Simulation summary

Cd₂Ga₂O₅ in P3̄m1, #164
functional: rev-vdW-DF2
lattice parameter a: 3.119 Å
cell length c: 12.69 Å
D_calc: 6.904 g/cm^3
mean nearest-neighbour distance: 2.133 Å
minimum first-shell coordination distance d_min of Ga: 1.929 Å
maximum first-shell Ga–neighbour separation r_max: 1.929 Å

Ti₃NbN₄ in I4/mmm, #139
functional: PBE
lattice parameter a: 4.297 Å
cell length c: 8.588 Å
D_calc: 6.126 g/cm^3
mean nearest-neighbour distance: 2.132 Å
minimum first-shell coordination distance d_min of Ti: 2.107 Å
maximum first-shell Ti–neighbour separation r_max: 2.149 Å

VPtS₄ in P2/m, #10
functional: PBE+D3(BJ)
lattice parameter a: 5.119 Å
lattice constant b: 3.404 Å
cell length c: 5.977 Å
D_calc: 5.967 g/cm^3
mean nearest-neighbour distance: 2.372 Å
lattice angle β of the conventional cell: 90.09 °

CaCrF4 in I4/mcm, no spin
functional: PBEsol
lattice parameter a: 5.431 Å
cell length c: 10.15 Å
D_calc: 3.727 g/cm^3
mean nearest-neighbour distance: 1.997 Å
experimental value: CaCrF4 (KBrF4 type, I4/mcm): a = 5.45, c = 10.62 Å

Rb₂GdAgI₆ in Fm3̄m, #225
functional: PBE+U
lattice parameter a: 12.18 Å

B₄N₃P in Pmm2, #25
functional: PBE+D3(BJ)
lattice parameter a: 2.671 Å
lattice constant b: 6.612 Å
cell length c: 4.727 Å
D_calc: 2.312 g/cm^3
mean nearest-neighbour distance: 1.513 Å

TiTaCSi in R3m, #160
functional: r2SCAN
lattice parameter a: 3.070 Å
cell length c: 19.89 Å
D_calc: 8.250 g/cm^3
mean nearest-neighbour distance: 2.286 Å

CaZnO₂ in P4̄m2, #115, -0.75% (001) biaxial strain
functional: PBEsol
lattice parameter a: 3.791 Å
cell length c: 3.618 Å
D_calc: 4.390 g/cm^3
mean nearest-neighbour distance: 2.056 Å
minimum first-shell coordination distance d_min of O: 1.997 Å
maximum first-shell O–neighbour separation r_max: 2.232 Å

La₂ScAlO₆ in P4/mmm, #123
functional: r2SCAN
lattice parameter a: 3.950 Å
cell length c: 7.762 Å
D_calc: 6.113 g/cm^3
mean nearest-neighbour distance: 2.075 Å
minimum first-shell coordination distance d_min of Sc: 1.975 Å
maximum first-shell Sc–neighbour separation r_max: 2.068 Å

ordered In₀.₂Ga₀.₄Al₀.₄As in Cm, #8, under uniaxial strain of -1% in the [010] direction
functional: PBE
lattice parameter a: 13.68 Å
lattice constant b: 4.082 Å
cell length c: 10.12 Å
D_calc: 4.598 g/cm^3
mean nearest-neighbour distance: 2.497 Å
minimum first-shell coordination distance d_min of As: 2.470 Å

LiMg₂Ag in Fm3̄m, #225, under uniaxial strain of -0.75% in the [111] direction
functional: r2SCAN
lattice parameter a: 6.612 Å
D_calc: 3.755 g/cm^3
mean nearest-neighbour distance: 2.847 Å
minimum first-shell coordination distance d_min of Mg: 2.847 Å
maximum first-shell Mg–neighbour separation r_max: 2.869 Å
average strain perpendicular to the loading direction: 0.095 %

berlinite AlPO₄ in P3₂21, #154, at a pressure of 15 GPa
functional: PBE
lattice parameter a: 4.526 Å
cell length c: 10.60 Å
D_calc: 3.231 g/cm^3
mean nearest-neighbour distance: 1.574 Å
minimum first-shell coordination distance d_min of O: 1.540 Å
maximum first-shell O–neighbour separation r_max: 1.543 Å
experimental value: AlPO4 (P3121) at ambient pressure: density = 2.57 g/cm³ (printed as specific gravity); AlPO4 (hexagonal, P3121) at ambient pressure: a = 4.94, c = 10.96 Å

PbSiSe3 in R3m, +1.6% biaxial strain in the (0001) plane
functional: rev-vdW-DF2
lattice parameter a: 3.722 Å
cell length c: 31.12 Å
D_calc: 6.301 g/cm^3
mean nearest-neighbour distance: 2.645 Å
minimum first-shell coordination distance d_min of Se: 2.554 Å
maximum first-shell Se–neighbour separation r_max: 2.768 Å

BaAlSiH in P3m1, #156, -1.6% (0001) biaxial strain
functional: PBEsol
lattice parameter a: 4.231 Å
cell length c: 5.141 Å
D_calc: 4.030 g/cm^3
mean nearest-neighbour distance: 2.123 Å
minimum first-shell coordination distance d_min of H: 1.746 Å
maximum first-shell H–neighbour separation r_max: 1.746 Å
experimental value: unstrained BaAlSiH (P3m1): a = 4.309 Å (powder)

LaYAl₂O₆ in I4̄2m, #121, +1.6% (001) biaxial strain
functional: PBEsol
lattice parameter a: 5.341 Å
cell length c: 7.455 Å
D_calc: 5.898 g/cm^3
mean nearest-neighbour distance: 1.996 Å
minimum first-shell coordination distance d_min of Y: 2.331 Å
maximum first-shell Y–neighbour separation r_max: 2.671 Å

BaAg₂SnTe₄ in Cmm2, #35, at a pressure of 4 GPa
functional: PBE
lattice parameter a: 9.277 Å
lattice constant b: 10.84 Å
cell length c: 4.859 Å
D_calc: 6.673 g/cm^3
mean nearest-neighbour distance: 2.845 Å
average Sn-site bond length (4 nearest neighbors): 2.755 Å

Y₂AlN₃ in P3̄m1, #164, at a pressure of 3 GPa
functional: PBE
lattice parameter a: 3.295 Å
cell length c: 7.933 Å
D_calc: 5.496 g/cm^3
mean nearest-neighbour distance: 2.289 Å
average Y-site bond length (6 nearest neighbors): 2.379 Å

WAsBr in P6̄m2, #187
functional: rev-vdW-DF2
lattice parameter a: 3.147 Å
cell length c: 13.88 Å
D_calc: 9.448 g/cm^3
mean nearest-neighbour distance: 2.640 Å

HfCoIr₂Si₄ in Pm, #6
functional: PBEsol
lattice parameter a: 5.490 Å
lattice constant b: 3.672 Å
cell length c: 5.756 Å
D_calc: 10.72 g/cm^3
mean nearest-neighbour distance: 2.354 Å
lattice angle β of the conventional cell: 101.4 °

Co₂AgPd in P6̄m2, #187, under uniaxial strain of -1.6% in the [11̄00] direction
functional: PBE
lattice parameter a: 2.673 Å
cell length c: 26.61 Å
D_calc: 9.933 g/cm^3
mean nearest-neighbour distance: 2.648 Å
minimum first-shell coordination distance d_min of Pd: 2.626 Å
maximum first-shell Pd–neighbour separation r_max: 2.721 Å

Cs₂Zn₃CrP₄ in C222, #21
functional: PBE
lattice parameter a: 5.752 Å
lattice constant b: 14.81 Å
cell length c: 5.744 Å

NbRhCoAg in Pmmm, #47, +2% (001) biaxial strain
functional: r2SCAN
lattice parameter a: 3.606 Å
lattice constant b: 4.099 Å
cell length c: 3.966 Å
D_calc: 10.27 g/cm^3
mean nearest-neighbour distance: 2.680 Å
minimum first-shell coordination distance d_min of Ag: 2.680 Å

WSSe in P-3m1, -0.75% uniaxial strain along [11-20]
functional: PBE+D3(BJ)
lattice parameter a: 3.213 Å
cell length c: 12.48 Å
D_calc: 8.812 g/cm^3
mean nearest-neighbour distance: 2.449 Å
minimum first-shell coordination distance d_min of S: 2.409 Å
maximum first-shell S–neighbour separation r_max: 2.414 Å

MoGaAs in I4mm, #107, -1.6% (110) biaxial strain
functional: PBEsol
lattice parameter a: 3.263 Å
cell length c: 8.198 Å
D_calc: 9.155 g/cm^3
mean nearest-neighbour distance: 2.615 Å
minimum first-shell coordination distance d_min of Mo: 2.596 Å
maximum first-shell Mo–neighbour separation r_max: 3.263 Å